Calculated properties

[HSE06 hybrid DFT] EuMnAlIn₂ (P4/mmm) (remark: doubtful: it includes the strain energy of another functional's geometry): formation energy = 0.06 eV per atom
[PBEsol+DMFT] Sc₂CoAl (P4/mmm), fixed Sc₂CoIn cell: computed bandgap = 0.00 eV
[r²SCAN0] γ-silicon nitride, uniaxially strained by -1.6% along [110]: computed bandgap = 5.78 eV; vs experiment: unstrained Si3N4 (c (cubic), Fd-3m): band gap 4.8 eV
[MACE-MPA-0 (machine-learned potential)] Zr2TaNi4Si4 (Imm2): wavenumber of the lowest-lying optical phonon at the Brillouin zone centre (negative if imaginary) = 90.07 cm⁻¹
[DFT-LDA] SnTaVS6 (P312): net spin moment = 0.09 Bohr magnetons per atom
[MS-B86bl] Ti₃Si (Pm3̄n), fixed V₃Si cell: mean density of states in a window of roughly ±0.2 eV centred on E_F = 1.065 states/eV per atom
[GW (G0W0@r²SCAN)] La₃NbO₇ (Pnma), -1.2% (100) biaxial strain: computed bandgap = 4.71 eV; vs experiment: unstrained La3NbO7 (phase not stated): band gap 3.9 eV (powder)
[rVV10] C₇H₄Br₂O (P2₁/m), +3% (010) biaxial strain: average volume per atom = 13.2 Å^3/atom; vs experiment: unstrained C7H4Br2O (P21/m): volume 12.96 Å³/atom (123 K, diffraction)
[PET-OMAD-S+D3(BJ) (machine-learned potential)] MgAl₂GeO₆ (P3̄m1), -2.4% (0001) biaxial strain: average volume per atom = 10.1 Å^3/atom
[r²SCAN+rVV10] Sn₂CdS₃ (I4/mmm): wavenumber of the lowest-lying optical phonon at the Brillouin zone centre (negative if imaginary) = -68.24 cm⁻¹
[SevenNet-0 (machine-learned potential)] TaNb₂Mo₂W₆ (Cm), -3% (100) biaxial strain, out-of-plane dimension fixed: E(ε) − E(0) = 57.09 meV per atom, average in-plane stress (σ_xx + σ_yy)/2 (tensile > 0) = -19.69 GPa
[MACE-MPA-0 (machine-learned potential)] TiCoCu (Cmcm): average volume per atom = 12.8 Å^3/atom